At the r2SCAN meta-GGA level, KTaF6 [P42/mcm] (remark: without LO-TO splitting) shows a top zone-centre optical mode of 693 cm-1. According to DFT (PBEsol), Li₆AsBi [P-6m2] (remark: without LO-TO splitting) has a top zone-centre optical mode of 458 cm-1. According to PET-MAD-S 1.6 (machine-learned potential), ilmenite-type ZnSnO₃ [R-3] (+1.2% uniaxial deformation along [0001]) (remark: without LO-TO splitting) has a top zone-centre optical mode of 627 cm-1. According to r2SCAN+D3(BJ), HfTiSe₂Te₂ [P2/m] (+2% uniaxial deformation along [010]) (remark: without LO-TO splitting) has a top zone-centre optical mode of 246 cm-1. At the optB88-vdW level, rock-salt AlP [Fm-3m] (remark: without LO-TO splitting) shows a top zone-centre optical mode of 205 cm-1. When AlP (zincblende, F-43m) is measured, the zone-centre TO phonon is 54.5 meV. At the r2SCAN meta-GGA level, gamma-Ge3N4 [Fd-3m] (remark: without LO-TO splitting) shows a top zone-centre optical mode of 853 cm-1. In the lab, it shows a highest zone-centre phonon of 856 cm⁻¹ (powder, Raman spectroscopy). According to PET-MAD-S 1.6 (machine-learned potential), Pd₃PtGeSi₃ [P4mm] (remark: without LO-TO splitting) has a top zone-centre optical mode of 312 cm-1. According to DFT (PBEsol), Sr₂CoZnO₂Se₂ [P3m1] (ε = -1.5% along [11-20], all other strain components zero) (remark: not the ground state; doubtful: the k-mesh, or the interpolation on it, may be too coarse; without LO-TO splitting) has a top zone-centre optical mode of 624 cm-1. At the GFN1-xTB (tight binding) level, Ag₉Cu [P4/mmm] (remark: without LO-TO splitting) shows a top zone-centre optical mode of 165 cm-1. According to PET-MAD-S 1.6 (machine-learned potential), Ta₂ZrC₂Si [I4mm] (remark: without LO-TO splitting) has a top zone-centre optical mode of 664 cm-1. According to DFT-LDA, SiSSe [Ima2] (remark: doubtful: it relaxed to a cell whose proportions differ from the given one's by over 8%; without LO-TO splitting) has a top zone-centre optical mode of 582 cm-1. At the r2SCAN meta-GGA level, Mg₂CdZn₂Se₅ [R3m] (remark: without LO-TO splitting) shows a top zone-centre optical mode of 323 cm-1. At the PET-MAD-S 1.6 (machine-learned potential) level, In₅As₃Sb₂ [Imm2] (remark: without LO-TO splitting) shows a top zone-centre optical mode of 216 cm-1. At the DFT (PBEsol) level, CuInSiS₄ [I-4] ((001) in-plane biaxial strain of +1%) (remark: without LO-TO splitting) shows a top zone-centre optical mode of 517 cm-1. At the DFT (PBEsol) level, CdGeAsSb [Cc] ((100) in-plane biaxial strain of +1%) (remark: without LO-TO splitting) shows a top zone-centre optical mode of 244 cm-1. According to DFT (PBEsol), K₂ScO₆Cl [Fm-3m] (remark: without LO-TO splitting) has a top zone-centre optical mode of 706 cm-1.